Computed values

MgBe2Te3 [Cmc2_1, No. 36], temperature: 300
functional: r2SCAN+rVV10
largest principal value of the r2SCAN BTE lattice thermal conductivity tensor at room temperature: 17.89 W/(m K)
isotopically pure average lattice thermal conductivity at room temperature (r2SCAN, BTE): 19.80 W/(m K)
4-phonon to total scattering rate ratio for heat-carrying modes (phonon BTE, r2SCAN, 300 K): 12.0 %
phonon mean free path at 50% cumulative lattice thermal conductivity at room temperature (BTE, r2SCAN): 119.2 nm
a-axis lattice thermal conductivity at room temperature (r2SCAN, phonon BTE): 15.28 W/(m K)
b-axis lattice thermal conductivity at room temperature from the Boltzmann transport equation with r2SCAN: 16.91 W/(m K)

YCu2O4 [C2/c, No. 15]
functional: Boltzmann equation in the hybrid HSE06
relative coherence contribution to the lattice thermal conductivity at room temperature (BTE, HSE06): 2.26 %
phonon ⟨Γ/ω⟩ at room temperature (HSE06, BTE): 1.02 %

Nd5GeSe4 [I4/m, No. 87]
functional: DFT-r2SCAN
room-temperature resistivity: 27 μΩ cm

ZnIn [Cmcm]
functional: DFT-r2SCAN
G: 21 GPa
tensile modulus: 54 GPa

delafossite CuRhO2 [R-3m], temperature: 300
functional: Boltzmann equation in the hybrid HSE06
average κ_L at room temperature (HSE06, BTE): 109.32 W/(m K)
HSE06 Boltzmann-transport lattice thermal conductivity κ_l along the poorest-conducting direction at room temperature: 99.69 W/(m K)
ratio of maximum to minimum directional lattice thermal conductivity at room temperature from the Boltzmann transport equation with HSE06: 1.14
phonon ⟨Γ/ω⟩ at room temperature (HSE06, BTE): 0.34 %
relative coherence contribution to the lattice thermal conductivity at room temperature (BTE, HSE06): 0.07 %

SrRu2O6 [P-31m, No. 162]
functional: DFT-HSE06
calculated direct gap E_g^dir: 2.48 eV
measured: band gap 0.4 eV (single crystal, 10 K, Ru L3 RIXS)

AgInTeSe [I2_12_12_1, No. 24]
functional: Boltzmann equation in r2SCAN+rVV10
relative coherence contribution to the lattice thermal conductivity at room temperature (BTE, r2SCAN): 15.25 %
r2SCAN+rVV10 anisotropy ratio (max/min) of the lattice thermal conductivity at room temperature: 1.21
κ_lat along the lowest-conductivity axis (T = 300 K, r2SCAN+rVV10): 0.63 W/(m K)
average frequency-normalised phonon broadening at room temperature from r2SCAN including dispersion interactions: 6.6 %
average lattice thermal conductivity at room temperature from the Boltzmann transport equation with r2SCAN: 0.69 W/(m K)

1T-ZrS2, temperature: 600, bands: hse06, carriers: holes, doping: 19
functional: AMSET without the carriers' screening of phonons (r2SCAN's bands fitted to HSE06's, with spin-orbit coupling)
μ_h (AMSET, 600 K): 7 cm² V⁻¹ s⁻¹
AMSET hole mobility along the second-best axis at 600 K: 3 cm² V⁻¹ s⁻¹
POP share of the total hole scattering rate at 600 K (pure crystal): 91 %
intrinsic hole–polar-phonon scattering rate at 600 K: 277.8 per ps
μ_p from AMSET at 600 K and 10¹⁹ holes/cm³: 6 cm² V⁻¹ s⁻¹
AMSET electrical conductivity at 600 K for a hole concentration of 10¹⁹ cm⁻³: 10 S/cm

PaCl5 [C2/c, No. 15]
functional: rev-vdW-DF2
calculated band gap: 2.3 eV

Ti2Ni [Fd-3m, No. 227]
functional: DFT-r2SCAN
remark: the magnetic order is undecided
magnetic moment: 0.1 μ_B/atom

HoPt3 [Pm-3m, No. 221]
functional: DFT-r2SCAN
ΔE_f: -1.1 eV/atom

Fe3Pd13 [Amm2, No. 38]
functional: r2SCAN, with independent particles
thin-film extinction coefficient (k) at λ = 193 nm: 1.64
film refractive index at 193 nm: 0.94
thickness needed to block 193 nm light to OD 3: 69 nm

CuGeAsS [R3m]
functional: r2SCAN+rVV10
G: 40 GPa
tensile modulus: 103 GPa

ordered Ba0.5Sr0.5ZrO3 [I4mm, No. 107]
functional: r2SCAN+rVV10
D_calc: 5.78 g/cm³
formation energy with respect to competing phases: 30 meV per atom
E_coh: 6.95 eV/atom

cooperite (PtS)
functional: DFT-r2SCAN
G: 36 GPa
tensile modulus: 99 GPa

Mg2HgS3 [Cmc2_1, No. 36]
functional: DFT-r2SCAN
ΔE_f: -1.2 eV/atom